Simulation summary

| Formula | Space group | Case | Theory | Remark | Result | experiment |
|---|---|---|---|---|---|---|
| C4H3BrN2 | P2_1/c, no. 14 | - | optB86b-vdW | - | calculated minimum direct energy gap 3.230 eV | - |
| CrFe3Te4 | P-43m, no. 215 | - | v2-sregTM | - | calculated bandgap 0.00 eV | - |
| MoS4Sn | Cm, no. 8 | - | r2SCAN+rVV10 | - | calculated density 4.616 g/cm3; mean nearest-neighbour (NN) spacing 2.449 Å; cell length a 11.95 Å; unit-cell parameter b 3.378 Å; lattice parameter c 6.192 Å; lattice parameter β (conventional cell) 99.11 deg | - |
| Ba2GeHfO6 | P4/mmm, no. 123 | - | PET-OMat-S (machine-learned potential) | - | V/N 13.7 Å^3/atom | - |
| Sr2CuO3 | Immm | +3% biaxial strain in the (100) plane | PBEsol | - | calculated bandgap 0.00 eV | unstrained Sr2CuO3 (Immm): optical gap 1.5 eV (roughly, the absorption edge, at an unstated temperature) |
| AgBr7Rb2 | I4/mmm, no. 139 | - | r2SCAN | doubtful | hole conductivity effective mass (directional harmonic mean) 0.394 m_0 | - |
| NaCl-type erbium phosphide | - | ε_biax = +1.2% in the (110) plane | r2SCAN | not the ground state | density of states within about 0.2 eV of the Fermi energy 1.824 states/eV per atom; Fermi velocity averaged over the Fermi surface 0.511 10⁵ m/s; spin polarization near EF -95.19 %; maximum local spin moment 2.878 μ_B; average of the two in-plane principal stresses (tension taken as positive) 2.673 GPa | unstrained ErP (Fm-3m): ordered moment 5.7 μB (for Er) |
| CrSCl | Pmmn | +1% biaxial strain in the (001) plane | r2SCAN+rVV10 | - | V/N 20.0 Å^3/atom | - |
| Ca2CdO3 | Immm, no. 71 | keeping the Ca2MgO3 lattice | M08-SO | - | calculated bandgap 6.57 eV | - |
| UCuP2 | I4/mmm | +3% biaxial strain in the (001) plane | HSE06 | doubtful | strain energy 17.23 meV/atom; average of the two in-plane principal stresses (tension taken as positive) 5.220 GPa | - |
| CCrN2Ti2 | Fmm2, no. 42 | under an applied pressure of 8 GPa | r2SCAN | - | V/N 9.2 Å^3/atom | - |
| FeS4V4 | I4/m, no. 87 | - | mBEEF | - | density of states within about 0.2 eV of the Fermi energy 0.583 states/eV per atom; spin polarization near EF 2.82 %; maximum local spin moment 2.334 μ_B | - |
| RbCrTe2O8 | P-3 | - | PBEsol | doubtful: the gap is so narrow that the bands may be inverted | electron effective mass m* 0.57 m_0 | - |
| Mo3Ru4Ti | I4/mmm | - | HSE06 | - | V/N 14.5 Å^3/atom | - |
| KAgO2 | Cmcm | - | CAM-B3LYP | doubtful: it includes the strain energy of another functional's geometry | energy per atom referenced to the Pmmm structure -25.75 meV/atom | - |
| Ag2PSbSr2 | P-6m2, no. 187 | ε_biax = +1.5% in the (10-10) plane | HSE12s+SOC | - | strain energy 3.309 meV/atom; average of the two in-plane principal stresses (tension taken as positive) 1.305 GPa | - |
| CuLi7 | Cmmm, no. 65 | keeping the Ag7Cu lattice | r2SCAN | - | calculated bandgap 0.00 eV | - |
| BaSrZrTiO6 | F-43m | +3% uniaxial strain along [001] | rigid-ion Morse (force field) | - | strain energy 6.773 meV/atom; longitudinal stress in uniaxial tension (+) or compression (−) 5.129 GPa | - |
| Hf5Ir4Mo | P4/mmm, no. 123 | - | SevenNet-l3i5 (machine-learned potential) | - | arithmetic mean of the Voigt and Reuss shear moduli 13.25 GPa; VRH-averaged elastic modulus E 38.79 GPa; C11 178.1 GPa; C12 173.9 GPa; C13 175.9 GPa; C33 200.7 GPa | - |
| Cd4ZnHgSe5Te | Cm | - | HSE06 | - | cell length a 16.11 Å; unit-cell parameter b 4.338 Å; lattice parameter c 10.36 Å; calculated density 5.897 g/cm3; mean nearest-neighbour (NN) spacing 2.618 Å; lattice parameter β (conventional cell) 105.6 deg | - |
| CdPbSe4Zn2 | P3m1, no. 156 | - | SCAN | - | formation enthalpy -0.60 eV per atom | - |
| As2Ba3S8 | P-3m1, no. 164 | ε_biax = -0.75% in the (0001) plane | PBEsol | - | hole conductivity effective mass (directional harmonic mean) 0.626 m_0; median optical transition energy 5.613 eV; strain energy 0.899 meV/atom; average of the two in-plane principal stresses (tension taken as positive) -0.678 GPa | - |
| BaPb2SeTe2 | Immm, no. 71 | - | LDA | doubtful: it includes the strain energy of another functional's geometry | formation enthalpy -0.85 eV per atom | - |
| CrTaW5 | Fmm2, no. 42 | - | r2SCAN | - | density of states within about 0.2 eV of the Fermi energy 0.441 states/eV per atom | - |
| CaCs2O4Sn | P-1, no. 2 | ordered P2/m structure | HSE06 | - | calculated bandgap 3.61 eV | - |
| CdSe3TeZn3 | Ima2, no. 46 | - | HSE06 | - | V/N 26.0 Å^3/atom | - |
| C4HfNbTaW | Cm, no. 8 | ε_[001] = -1%, uniaxial | PET-OMat-S (machine-learned potential) | - | V/N 11.3 Å^3/atom | - |
| Hg2MgTe6Zn3 | C2, no. 5 | ε_biax = +1.6% in the (001) plane | revM11 | - | calculated bandgap 5.47 eV | - |
| CaGa2La2Ni4 | C2/m, no. 12 | under +0.75% shear between [001] and [010] | TASK | - | density of states within about 0.2 eV of the Fermi energy 0.561 states/eV per atom | - |
| Cu2AlBS4 | Aem2 | - | SevenNet-0 (machine-learned potential) | - | transverse sound velocity vt of the polycrystalline aggregate 2.933 km s⁻¹; Debye characteristic temperature from elastic data 385.3 K | - |
| CsIn2KPb2 | P4mm, no. 99 | - | LDA (VWN) | doubtful: the k-mesh, or the interpolation on it, may be too coarse | density of states within about 0.2 eV of the Fermi energy 0.240 states/eV per atom | - |
| B2CaPt6 | P6/mmm, no. 191 | - | r2SCAN | - | density of states within about 0.2 eV of the Fermi energy 0.285 states/eV per atom | - |